Computed values

When orthorhombic La3Cu2O7 (#63) is calculated with r2SCAN linear response, the spin-wave bandwidth (linear response) is 503 meV, the θ_CW (linear response) is -197 K, the spin-wave velocity v_sw from linear-response theory is 146.7 km s⁻¹ and the mean-field Néel temperature T_N from linear-response theory is 742 K.
We ran r2SCAN meta-GGA on Mg2NbN3 (Cc) and found that its direction-averaged CLTE at 300 K (full QHA with r2SCAN) is 9.0 ×10⁻⁶ K⁻¹ and its percentage of the positive CTE contribution offset by negative-Grüneisen modes at 300 K (r2SCAN) is 1 %.
We ran r2SCAN+DMFT at 600 K with a fixed double counting on trigonal LiMgSc5V2N8 (#156) and found that its magnetic-ion contribution to the states at the poorer edge of the DMFT gap (0 if there is no gap or a wide band sets it) is 0.00 %.
When Sr3BiO5 (P1) is calculated with r2SCAN meta-GGA, the ΔH_f is -2.42 eV per atom.
We ran r2SCAN meta-GGA on tetragonal Mn5Co2Al (#123) and found that its theoretical density is 6.64 g/cm³, its decomposition energy ΔE_d (compound minus competing phases) is 15 meV/atom, its crystal binding energy relative to isolated atoms is 3.89 eV per atom and its electronic density of states at the Fermi level N(E_F) is 0.35 per eV per atom.
We ran r2SCAN+rVV10 on triclinic WMo2O7 (#2) and found that its theoretical density is 7.19 g/cm³, its decomposition energy ΔE_d (compound minus competing phases) is 19 meV/atom, its crystal binding energy relative to isolated atoms is 6.24 eV per atom and its electronic density of states at the Fermi level N(E_F) is 0.15 per eV per atom.
When TbFe2SiC (Cmcm) is calculated with r2SCAN meta-GGA, the ΔH_f is -0.45 eV per atom.
Experiment gives PrVO4 (I41/amd) a band gap of 3.06 eV (optical absorption). We ran HSE06 hybrid DFT on zircon-type praseodymium orthovanadate (remark: 4f levels left out) and found that its calculated smallest direct gap is 4.62 eV.
When Ca2SnS4 (I-42d) is calculated with r2SCAN+rVV10, the shear elastic modulus is 18 GPa and the Young's modulus (Y) is 48 GPa.
We ran r2SCAN meta-GGA on monoclinic SrRu2S5 (#12) (remark: the magnetic order is undecided) and found that its magnetic moment per atom is 0.14 μB/atom.
We ran r2SCAN meta-GGA on Cs3Rb2Au5 (R-3m) and found that its theoretical density is 5.66 g/cm³, its decomposition energy ΔE_d (compound minus competing phases) is 65 meV/atom and its crystal binding energy relative to isolated atoms is 2.34 eV per atom.
We ran r2SCAN meta-GGA on triclinic Cu3Si3B2 (#2) (NM calculation) and found that its V/N is 12.3 Å^3/atom.
We ran r2SCAN meta-GGA on trigonal YAuRu2O6 (#147) and found that its theoretical density is 7.49 g/cm³, its decomposition energy ΔE_d (compound minus competing phases) is 106 meV/atom, its crystal binding energy relative to isolated atoms is 5.35 eV per atom and its electronic density of states at the Fermi level N(E_F) is 0.28 per eV per atom.
When monoclinic Sr3ZrSe5 (#12) is calculated with r2SCAN+rVV10, the theoretical density is 4.39 g/cm³, the decomposition energy ΔE_d (compound minus competing phases) is 43 meV/atom and the crystal binding energy relative to isolated atoms is 4.89 eV per atom.
We ran r2SCAN meta-GGA on the (112) surface of Na7VO6 (P42/nnm) and found that its surface formation energy is 0.44 J/m^2.
When orthorhombic LuFe4Si2 (#65) is calculated with r2SCAN meta-GGA, the V/N is 14.2 Å^3/atom.
We ran r2SCAN meta-GGA on La2In3N5 (P63/mmc) and found that its ΔH_f is -0.51 eV per atom.
When trigonal V3Co2Ru6Zn (#164) is calculated with r2SCAN meta-GGA, the bulk modulus is 251 GPa.
We ran a learned potential, quasi-harmonic to first order, on a structure that the potential relaxed and DFT didn't on orthorhombic MnAl2O5 (#63) and found that its average linear thermal expansion coefficient at 300 K (machine-learning potential) is 5.2 ×10⁻⁶ K⁻¹, its mean linear thermal expansion coefficient from 300 to 1000 K predicted by a machine-learning potential is 7.1 ×10⁻⁶ K⁻¹, its average Grüneisen parameter at 300 K from a machine-learning potential is 1.11, its MLIP-predicted isochoric thermal pressure coefficient at 300 K is 3.15 MPa/K, its linear thermal expansion coefficient along the a axis at 300 K from a machine-learning potential is 0.3 ×10⁻⁶ K⁻¹ and its α_b (300 K, MLIP) is 7.4 ×10⁻⁶ K⁻¹.
We ran r2SCAN meta-GGA on monoclinic BaYGe2 (#11) and found that its theoretical density is 5.69 g/cm³, its decomposition energy ΔE_d (compound minus competing phases) is 90 meV/atom, its crystal binding energy relative to isolated atoms is 4.24 eV per atom and its electronic density of states at the Fermi level N(E_F) is 0.59 per eV per atom.
When orthorhombic SrCaTa2O6 (#26) is calculated with r2SCAN meta-GGA, the bulk modulus is 181 GPa.
When a rhombohedral Ni2FeSbO6(10-17) slab (#146) is calculated with r2SCAN+U (remark: may be polar), the surface formation energy is 1.50 J/m^2.
When cubic Mn3IrSn (#198) is calculated with r2SCAN meta-GGA, the highest magnetic moment on any atom is 3.98 Bohr magnetons, the magnetisation μ_0M is 0.00 T, the Fermi-level spin polarization magnitude is 0.00 % and the energy change from FM to the most stable non-FM ordering is -16 meV per magnetic atom.
When Rb5ZnGeBr3 (P-4m2) is calculated with r2SCAN meta-GGA, the ΔH_f is -1.15 eV per atom.
In experiments on RbF (rocksalt, Fm-3m), the bulk modulus is 26.68 GPa (298 K, isothermal, from compiled elastic constants). When orthorhombic RbF (rubidium fluoride) (#63) is calculated with r2SCAN meta-GGA, the bulk modulus is 34 GPa.
We ran r2SCAN+rVV10 on triclinic MoAu5P4 (#2) and found that its ΔH_f is 0.00 eV per atom.
We ran r2SCAN+U on Li4MnO3 (P63/mmc) and found that its theoretical density is 2.86 g/cm³ and its decomposition energy ΔE_d (compound minus competing phases) is 51 meV/atom.
When the (013) surface of Ta2CoB2 (Immm) is calculated with r2SCAN meta-GGA, the surface formation energy is 3.48 J/m^2.
In the lab, V2MoO8 (Cmm2) shows a volume of 13.18 Å³/atom (diffraction). We ran r2SCAN+rVV10 on monoclinic V2MoO8 (#11) and found that its V/N is 13.6 Å^3/atom.
When hexagonal Ti2Ge (#189) is calculated with r2SCAN meta-GGA, the V/N is 16.2 Å^3/atom.
We ran r2SCAN+U on hexagonal Cu5FeGa4Rh2O13 (#187) and found that its theoretical density is 6.30 g/cm³ and its decomposition energy ΔE_d (compound minus competing phases) is 44 meV/atom.
When tetragonal BeMn3O4 (#121) is calculated with r2SCAN+U, the calculated smallest direct gap is 1.78 eV.